First-principles data

ThFe4P12 [Im-3] | r2SCAN | volume per atom 13.9 Å³ per atom; vs expt.: volume 13.96 Å³/atom (diffraction)
AlVO4 [Cmcm] | r2SCAN | shear elastic modulus 76 GPa | modulus of elasticity in tension 188 GPa
cesium nickel aluminum telluride (CsNi16Al10Te2) [P4/mmm, No. 123] | r2SCAN | volumetric mass density 6.52 g/cc | energy relative to competing phases 50 meV per atom | cohesive energy (E_coh) 4.54 eV per atom | N(EF) 0.52 per eV per atom
germanium diselenide [P-3m1, No. 164] | r2SCAN+D4 | calculated band gap Eg 0.00 eV; vs expt.: GeSe2 (amorphous): optical gap 2.25 eV
ZnIBr [Pmmn, No. 59] | rev-vdW-DF2 | volume per atom 32.3 Å³ per atom
Bi2MgO6 [P42/mnm] | r2SCAN | volume per atom 12.7 Å³ per atom
ZnBeTe2 [Pna21] | HSE06+D3 | magnetic moment 0.00 μB per atom
ordered KTa0.5Nb0.5O3 [P4/mmm, No. 123] | HSE06 | calculated band gap Eg 2.92 eV; vs expt.: KTa0.5Nb0.5O3 (alloy): band gap 3.6 eV
Ni-Pt compound NiPt [R-3m, No. 166] | r2SCAN | bulk elastic modulus 236 GPa
lithium copper gallium sulfide (LiCuGa2S4) [I-4, No. 82] | r2SCAN | heat of formation -0.95 eV per atom
LaMg2Zn4 [I4/mmm] | r2SCAN | magnetic moment 0.00 μB per atom
Li4CaMg2Si2N6 [C2/m] | HSE06 | calculated minimum vertical gap between the valence and conduction bands 4.74 eV
lanthanum nickel germanide (LaNi6Ge4) [P-6m2, No. 187] | r2SCAN | volumetric mass density 8.44 g/cc | energy relative to competing phases 42 meV per atom | cohesive energy (E_coh) 4.74 eV per atom | N(EF) 0.59 per eV per atom
W-Co compound W4Co15 [P63/m, No. 176] | r2SCAN | magnetic moment 0.58 μB per atom
Cs4Ta2Ni3Zn2As7 [P-4m2, No. 115] | r2SCAN+rVV10 | volumetric mass density 6.45 g/cc | energy relative to competing phases 32 meV per atom | cohesive energy (E_coh) 3.82 eV per atom | N(EF) 0.21 per eV per atom
HfTa2B2C2 [P-6m2, No. 187] | r2SCAN | shear elastic modulus 215 GPa | modulus of elasticity in tension 522 GPa
hafnium mercury carbide (Hf3Hg4C2) [P-3m1, No. 164] | r2SCAN | volume per atom 18.3 Å³ per atom
HfTa3C3Bi2 [P3m1, No. 156] | r2SCAN+rVV10 | volumetric mass density 13.22 g/cc | cohesive energy (E_coh) 7.19 eV per atom | N(EF) 0.352 per eV per atom
Ti2CO (10-14) [R-3m, No. 166], slab: large | BEEF-vdW, on RPBE's structures | adsorption energy ΔE_H calculated with the BEEF-vdW functional 0.12 eV
Mo6Cd7C4O4 [P-3m1, No. 164] | r2SCAN | magnetic moment 0.00 μB per atom
copper vanadium oxide (CuV3O8) [P-1, No. 2] | r2SCAN+rVV10 | magnetic moment 0.00 μB per atom
lithium zinc molybdenum oxide (Li2ZnMo2O8) [P1, No. 1] | r2SCAN+U | bulk elastic modulus 26 GPa
potassium manganese aluminum oxide (K2MnAlO4) [I-4, No. 82], neutral O vacancy (V_O), O-rich chemical potentials | r2SCAN+U | formation energy E_f 4.92 eV
potassium yttrium zinc telluride (KYZnTe3) [Cmcm, No. 63], (041) surface | r2SCAN+rVV10 | surface energy per unit area 0.39 J/m2
K-Pd-Tl compound K2PdTl2 [Cmce, No. 64] | optB86b-vdW | magnetic moment 0.00 μB per atom
Li3Y7Ge2S8 [P-1] | r2SCAN | volumetric mass density 3.95 g/cc | energy relative to competing phases 15 meV per atom | cohesive energy (E_coh) 5.20 eV per atom
barium thorium tin carbide (Ba2Th3Sn3C) [P63/mcm, No. 193] | r2SCAN | heat of formation -0.58 eV per atom
La8Bi7O28(AsO4) [P2, No. 3] | r2SCAN | volumetric mass density 7.41 g/cc | energy relative to competing phases 33 meV per atom | cohesive energy (E_coh) 5.14 eV per atom
chromium aluminum boride (Cr4AlB5) [Amm2, No. 38] | r2SCAN | volumetric mass density 5.56 g/cc | energy relative to competing phases 5 meV per atom | cohesive energy (E_coh) 5.24 eV per atom | N(EF) 0.28 per eV per atom
palladium bismuth telluride (Pd5Bi2Te2) [P-6m2, No. 187] | r2SCAN+rVV10 | volumetric mass density 10.57 g/cc | energy relative to competing phases 76 meV per atom | cohesive energy (E_coh) 3.84 eV per atom | N(EF) 0.47 per eV per atom
Ca-Pt-Ga compound Ca2PtGa3 [Cm, No. 8] | r2SCAN | volume per atom 20.6 Å³ per atom
actinium germanide (AcGe2) [P6/mmm, No. 191] | r2SCAN | volume per atom 26.4 Å³ per atom